Simulation summary

[r2SCAN+D3(BJ)] SbAs₃O₄F₄ [#1] (remark: without LO-TO splitting): highest Γ-point phonon frequency = 791 cm-1
[hybrid DFT (HSE06)] Y4AsP2Te [Cmmm], on the lattice of Sc4AsP2Te (remark: without LO-TO splitting): highest Γ-point phonon frequency = 339 cm-1
[hybrid DFT (HSE06)] SnZnAuRu [#216] (remark: doubtful: differences from other cells or methods may come from unequal k-meshes, smearings or other settings; without LO-TO splitting): highest Γ-point phonon frequency = 163 cm-1
[DFT-PBEsol] In₆Ga₂Mn [#189] (remark: doubtful: it relaxed to a cell whose proportions differ from the given one's by over 8%; without LO-TO splitting): highest Γ-point phonon frequency = 169 cm-1
[DFT-PBEsol] Al₃PtIr₂Ti₃ [#189] (remark: without LO-TO splitting): highest Γ-point phonon frequency = 385 cm-1
[MACE-MPA-0 (machine-learned potential)] AlBaSb₂O₈ [#164] (remark: without LO-TO splitting): highest Γ-point phonon frequency = 804 cm-1
[DFT-PBEsol] Ir₅Ta [#65], ε_biax = +0.75% in the (001) plane (remark: without LO-TO splitting): highest Γ-point phonon frequency = 203 cm-1
[DFT (r2SCAN)] BiLa₂Sb [#123] (remark: without LO-TO splitting): highest Γ-point phonon frequency = 122 cm-1
[BEEF-vdW] Sb₃Se₂ [#166] (remark: without LO-TO splitting): highest Γ-point phonon frequency = 174 cm-1
[DFT (r2SCAN)] Au₂RbCs₃P₂ [#6], ε_biax = -1.5% in the (001) plane (remark: without LO-TO splitting): highest Γ-point phonon frequency = 300 cm-1
[DFT-PBEsol] Y2HfTi3Ir4 [C222], +0.8% uniaxial strain along [100] (remark: without LO-TO splitting): highest Γ-point phonon frequency = 322 cm-1
[HSE03+SOC] HgCu₂Br₂I₂ [#1] (remark: without LO-TO splitting): highest Γ-point phonon frequency = 146 cm-1
[DFT (LDA)] scheelite-type zirconium silicate, ε_biax = +2.4% in the (001) plane (remark: without LO-TO splitting): highest Γ-point phonon frequency = 843 cm-1; vs expt.: unstrained ZrSiO4 (I41/a): highest zone-centre phonon 887 cm⁻¹ (298 K, Raman)
[DFT-PBEsol] Al₃CuRh [#107] (remark: without LO-TO splitting): highest Γ-point phonon frequency = 348 cm-1
[DFT-PBEsol] Lu₃SeP₂ [#71] (remark: without LO-TO splitting): highest Γ-point phonon frequency = 319 cm-1
[DFT-PBEsol] In₃BP₃Sb [#38] (remark: without LO-TO splitting): highest Γ-point phonon frequency = 596 cm-1